Calculated properties

crystal; symmetry; case; method; E_vac − E_VBM [eV]; experiment
ordered Sr0.5Ba0.5H2; P4/mmm, No. 123; (101) surface, 10.6 Å film; HSEsol; 4.66; -
CeO2; I41/amd, No. 141; (100) surface, 8.5 Å film; LDA; 5.51; CeO2 (Fm-3m): ionisation energy = 8.1 eV (film, (100) face, photoelectron spectroscopy)